Simulation summary

ordered Cd0.25Hg0.75O [Pm], (010) in-plane biaxial strain of -1% by HSE06+D3(BJ) => calculated band-gap energy 1.6 eV
Cd4 Mg1 S2 Se3 [Imm2], (001) in-plane biaxial strain of +3% by LAK => calculated band-gap energy 1.8 eV
magnesium telluride (MgTe) [F-43m], uniaxially strained by -1.2% along [001] by DSH => calculated band-gap energy 3.7 eV [observed: unstrained MgTe (F-43m): band gap = 3.6 eV]
Ag5 Au1 Fr2 S4 [C2/m] by HSE06 hybrid DFT => calculated band-gap energy 2.8 eV